DFT results

crystal	symmetry	case	experiment	method	remark	result
corundum V2O3(0001) surface	R-3c, rhombohedral	9.5 Å thick layer	-	PBEsol+U	doubtful: the run may have ended in a false, metastable or unconverged electronic or spin state	density of states N(E) averaged over approximately E_F ± 0.2 eV 0.428 states/eV per atom; near-E_F spin polarization 99.27 %; maximum spin magnetic moment on a single atom 1.932 μ_B
rhombohedral Ti4C3N	R-3m, rhombohedral	oxygen replacing nitrogen (O_N), 1 in every 4 substituted	-	DFT-PBE	-	energy of substitution -1.9 eV
orthorhombic Lu2TaNbO8	Immm, orthorhombic	-	-	MACE-MPA-0 (machine-learned potential)	-	θ_D from the mean sound velocity 452.6 K
cubic YCu	Pm-3m, cubic	-	-	DFT-PBE	-	density of states N(E) averaged over approximately E_F ± 0.4 eV 0.718 states/eV per atom
fluorite-type CoSi2	Fm-3m	(111) surface, 15.5 Å film	-	DFT-PBE	-	surface energy σ 1.4 J/m2
TaC	-	(110) film, about 8 Å thick	-	DFT-PBEsol	-	E_vac − E_F 4.2 eV
L12 HfAl3	Pm-3m	-	-	PET-OMAD-S (machine-learned potential)	-	mean atomic volume 17 Å3/atom
cubic RhAl3	Pm-3m, cubic	-	-	LAK	-	density of states N(E) averaged over approximately E_F ± 0.4 eV 0.257 states/eV per atom
cubic CsK3Br4	Im-3m, cubic	-	-	HSE06@PBE	-	computed width of the largest electronic gap close to E_F 4.902 eV; computed HOMO-LUMO gap 4.902 eV
In2SeS	-	ultrathin sheet	-	revTPSS	doubtful	ionization potential (IP) 6.2 eV
rhombohedral Sb2Te3	R-3m, rhombohedral	ultrathin sheet, 2 layers thick	bulk Sb2Te3 (R-3m): band gap = 0.3 eV (300 K)	hybrid DFT (HSE06)	-	computed E_gap 0.6 eV
rhombohedral ScZnInO4	R3m, rhombohedral	-	-	hybrid DFT (HSE06)	-	computed E_g^dir 3.523 eV
Hf3Si3N8	R3	neutral Si vacancy, 28-atom cell, from the pure elements	-	WC	doubtful: it includes the strain energy of another functional's geometry	formation enthalpy 7.7 eV
PtPdSi2	Pmc21	-	-	PET-OMAD-S (machine-learned potential)	-	lowest zone-center optical phonon frequency (negative if imaginary) 49.31 cm-1
ZnSe	-	(110) film, about 8 Å thick, with Te for the outermost Se	-	PBE0@PBE	-	E_vac − E_CBM 2.7 eV
orthorhombic Mg4ZnO5	Immm, orthorhombic	-	-	SevenNet-0 (machine-learned potential)	-	formation energy per atom -2.5 eV atom⁻¹
CrCS	Pmn21	-	-	DFT-PBE	-	density of states N(E) averaged over approximately E_F ± 0.2 eV 0.635 states/eV per atom
Ni	Fm-3m	Mn substituting for Ni, 3.7% Mn	-	DFT-PBEsol	-	density of states N(E) averaged over approximately E_F ± 0.4 eV 1.405 states/eV per atom; near-E_F spin polarization -61.58 %; total spin moment per cell 20.15 μ_B; maximum spin magnetic moment on a single atom 2.926 μ_B
In5As2Sb3	I-4m2	(100) surface, 4.6 Å film	bulk InAs0.4Sb0.6 (alloy, F-43m): optical gap = 0.1 eV (298 K, approximate composition of gap minimum; may be raised by Moss-Burstein shift, optical absorption)	DFT-PBE	-	computed E_g^dir 0.860 eV
zinc-blende InSb(1 1 0) surface	F-43m, cubic	11.5 Å thick layer	-	DFT-PBE	doubtful: it includes the strain energy of another functional's geometry	surface energy σ 0.4 J/m2
rutile SnO2(1 0 0) surface	-	7.2 Å thick layer	SnO2 (P42/mnm): ionisation energy = 8.6 eV	HSE06@PBE	-	ionization potential (IP) 9.2 eV
cubic GdSb	Fm-3m, cubic	-	volume = 30.04 Å³/atom (diffraction)	MACE-MPA-0 (machine-learned potential)	-	mean atomic volume 31 Å3/atom
Sn2Si3Ge5	C2	-	-	DFT (r2SCAN)	-	computed width of the largest electronic gap close to E_F 0.750 eV; computed HOMO-LUMO gap 0.750 eV
wurtzite GaN	-	phosphorus replacing nitrogen (P_N), 1 in every 18 substituted	-	DFT-PBE	-	unit cell dimension a 3.255 angstrom; c-axis length 5.312 angstrom; average distance from the dopant site to its 4 nearest neighbors 2.228 angstrom; relative change in volume per atom 3.489 %